Computed values

We ran r2SCAN on CdPb4S5 [R-3m] and found that its formation energy per atom is -0.7 eV per atom.
We ran HSE06 on LiRb5SbAs [R3m] and found that its volume is 40 Å^3/atom.
When 1T-niobium(IV) sulfide [P-3m1] (under 0.5 GPa pressure) is calculated with GFN1-xTB (tight binding), the density of states within about 0.2 eV of the Fermi energy is 1.096 states/eV per atom and the average Fermi velocity is 2.114 10⁵ m/s.
We ran SevenNet-l3i5 (machine-learned potential) on Ni2YP2 [P4/nmm] and found that its formation energy per atom is -1.0 eV per atom.
We ran PBEsol on TiSnPb2O6 [Fm-3m] (biaxial ε∥ = +1.5%, (001) plane) and found that its volume is 13 Å^3/atom.
We ran PBEsol on PdRu2Co [P4/mmm] and found that its elastic stiffness c12 is 157.1 GPa, its elastic stiffness c13 is 220.3 GPa, its elastic stiffness c33 is 392.4 GPa, its elastic stiffness c44 is 187.9 GPa, its maximum spin magnetic moment on a single atom is 0.896 μB and its MAE per atom (> 0 for easy axis) is -0.018 meV atom⁻¹.
When YCd2SrTe4 [Imma] (ordering with Imma symmetry, 46% of pairs unlike) is calculated with MACE-MPA-0 (machine-learned potential), the energy relative to the P2/m ordering is -0.749 meV atom⁻¹.
We ran r2SCAN+D3(BJ) on TiBr2I2 [Cmmm] (+3.6% [001]/[100] shear strain) (remark: doubtful) and found that its electron effective mass m* is 0.59 m0.
We ran HSE06 on AgCu2GaTe4 [Fmm2] and found that its density of states within about 0.4 eV of the Fermi energy is 0.482 states/eV per atom.
When TiTa3C4 [Pm-3m] is calculated with MS2, the calculated band gap Eg is 0.0 eV.
When C12H4Br4Se2S4 [P-1] is calculated with rVV10, the volume is 16 Å^3/atom.
When Sn3CaSr2O9 [Pm] is calculated with PBEsol, the volume is 13 Å^3/atom.
We ran SevenNet-l3i5+D3(BJ) (machine-learned potential) on C18H15ClF3NO [P1] and found that its formation energy per atom is -0.3 eV per atom.
When ZnHgSeTe [Pmn21] (-0.5% [100] uniaxial strain) is calculated with HSE06, the calculated band gap Eg is 0.5 eV.
We ran PBEsol on Sn2BiSbSe5 [Cmc21] and found that its volume is 28 Å^3/atom.
We ran r2SCAN+rVV10 on ordered Cd0.5Hg0.5S [P21/m] and found that its formation energy per atom is -0.4 eV per atom.
We ran HSE06+D3 on carbon dioxide (CO2) [Pbcn] (-2.25% (100) biaxial strain, out-of-plane dimension fixed) and found that its calculated lowest direct bandgap is 8.387 eV.
We ran BEEF-vdW on CaPdIn4 [Cmcm] and found that its density of states within about 0.4 eV of the Fermi energy is 0.383 states/eV per atom.
When Sr5N2SeS [Cm] is calculated with SevenNet-0+D3(BJ) (machine-learned potential), the volume is 25 Å^3/atom.
We ran HISS on LaB6 [Pm-3m] and found that its volume is 10 Å^3/atom. In the lab, it shows a volume of 10.26 Å³/atom (diffraction).
When Rb2K2MgBi2 [R-3m] (on the lattice of Rb2K2CdBi2) is calculated with r2SCAN, the calculated band gap Eg is 0.6 eV.
We ran RPA@PBEsol on AuNb [P4/mmm] (remark: doubtful: it includes the strain energy of another functional's geometry) and found that its formation energy per atom is -0.1 eV per atom.
We ran PBEsol on ZnAgTe2 [Amm2] and found that its density of states within about 0.4 eV of the Fermi energy is 0.536 states/eV per atom and its energy relative to the I-42d ordering is -6.119 meV atom⁻¹.
We ran MS1 on TiAl2BaO6 [R32] and found that its hole eff. mass (directional harmonic avg.) is 1.036 m0.